First-principles data

rock-salt yttrium monoarsenide (Fm-3m); AM05; density of states within about 0.2 eV of the Fermi level 0.117 states/eV per atom; Drude plasma energy (mean over directions) 2.560 eV; resistivity times mean free path, ρλ (mean over directions) 54.88 10⁻¹⁶ Ω m²
ordered Zr0.25Ti0.75O2 (Cm), +2% [100] uniaxial strain; PET-MAD-S 1.6+D3(BJ) (machine-learned potential); volume 12.1 Å³/atom
calcite-type GaBO3 (R-3c), -1.5% uniaxial strain along [1-100]; DFT (PBEsol); computed smallest direct gap 4.218 eV
TaHf5CN5 (P3m1); PET-OMAD-S (machine-learned potential) (remark: without LO-TO splitting); top optical phonon 636 cm-1
titanium (Ti) (Im-3m), at a pressure of 2 GPa; DFT (PBEsol); density of states within about 0.2 eV of the Fermi level 2.097 states/eV per atom; mean Fermi velocity 3.147 10⁵ m/s; elastic constant C11 107.5 GPa; elastic constant C12 126.2 GPa; elastic constant C44 39.81 GPa
cuprous tetrachloroaluminate (CuAlCl4) (Cmmm), at a pressure of 6 GPa; HSE06 hybrid DFT; computed band gap 3.25 eV; vs expt.: CuAlCl4 (P-42c) at ambient pressure: optical gap = 4.3 eV (powder, diffuse reflectance edge)
Mg3N2O8 (P21/c), -1% [001] uniaxial strain; PBE+D3; mean electron mass 0.50 m_e
Cd3Bi2S2Cl8 (C2/m); r2SCAN+D3(BJ); mean electron mass 0.81 m_e